DFT results

With r²SCAN, we obtain for ordered Zr0.75Ti0.25O2 in No. 215 a mean atomic volume of 11 Å^3/atom.
Calculations on BaTiSe3 in P3m1 with SevenNet-l3i5 (machine-learned potential) yield a single-crystal elastic constant C44 of 22.61 GPa, a ν_VRH of 0.406, a longitudinal wave speed cL in a polycrystal of 3.462 km/s, a vt (polycrystal) of 1.374 km/s and a θD from the mean sound velocity of 153.5 K.
With r²SCAN, we obtain for AlLi2BSe4 in No. 82 a hole conductivity effective mass (directional harmonic mean) of 0.480 m0, an isotropic shear modulus μ (Hill approximation) of 23.83 GPa, an E_Hill of 61.36 GPa, a single-crystal elastic constant C11 of 77.33 GPa and a single-crystal elastic constant C12 of 23.82 GPa.
As measured, SnO2 (tetragonal, P42/mnm) has a formation enthalpy of -577.6 kJ/mol (298.15 K). Calculations on scrutinyite-type SnO2 with HSE yield a ΔEf of -1.7 eV/atom.
With GFN1-xTB (tight binding), we obtain for Mo3NbSSe7 in No. 6 (remark: doubtful: it relaxed to a cell whose proportions differ from the given one's by over 8%) a density of states N(E) averaged over approximately EF ± 0.4 eV of 0.430 states/eV per atom.
With TM, we obtain for C11b Cr2Al in I4/mmm a mean atomic volume of 12 Å^3/atom.
Calculations on ZnCd2Mg2Se5 in No. 1 (lattice parameters set to Mg2Cd2ZnS5 values) with GGA-PBEsol yield an average nearest-neighbor distance of 2.416 Å and a Se-site bond length averaged over the 4 nearest neighbours of 2.455 Å.
With r²SCAN, we obtain for InHf2P in No. 194 a mean atomic volume of 20 Å^3/atom.
With mBEEF, we obtain for AlHf3N in No. 63 (remark: doubtful: it includes the strain energy of another functional's geometry) a ΔEf of -1.0 eV/atom.
Calculations on Al2CuO4 spinel (ε_[001] = -0.5%, uniaxial) with r²SCAN (remark: doubtful: the cells may differ in a second way, such as a distortion that only some of them made, so their differences needn't come from the stated change) yield a density of states N(E) averaged over approximately EF ± 0.4 eV of 0.275 states/eV per atom, a DOS spin polarization near EF of -90.98 %, a maximum spin magnetic moment on a single atom of 0.702 μB, a total energy per atom referenced to zero strain of -6.620 meV/atom and a uniaxial stress (+ tensile, − compressive) of 6.806 GPa.
With DFT-LDA, we obtain for ordered Hg0.5Cd0.5Te in No. 160 a mean atomic volume of 34 Å^3/atom.
With MS1, we obtain for Zr6AlGaN2 in Amm2 (remark: doubtful: it includes the strain energy of another functional's geometry) a ΔEf of -1.1 eV/atom.
Calculations on GeSi13 in Cm (at 1 GPa) with r²SCAN (remark: doubtful) yield a conduction-band effective mass of 0.26 m0.
As measured, unstrained NaTaF6 (Fm-3m) has a = 8.28 Å (powder X-ray diffraction). With HSE, we obtain for NaTaF6 in Fm-3m (+2% biaxial strain in the (111) plane) a unit cell dimension a of 8.451 Å, a density of 3.503 g/cm^3, an average nearest-neighbor distance of 1.958 Å, a minimum first-shell distance around Ta of 1.907 Å, a longest Ta bond length in the first coordination shell of 1.907 Å and an εzz (z normal to the (111) plane) of -2.694 %.
In experiments on unstrained NpNi2 (Fd-3m), the volume is 14.90 Å³/atom (diffraction). Calculations on NpNi2 in R-3m (+1% uniaxial strain along [0001]) with r²SCAN yield a mean atomic volume of 15 Å^3/atom.
With r²SCAN, we obtain for Y4P3Bi in No. 221 a longitudinal wave speed cL in a polycrystal of 5.287 km/s, a vt (polycrystal) of 3.158 km/s and a θD from the mean sound velocity of 355.3 K.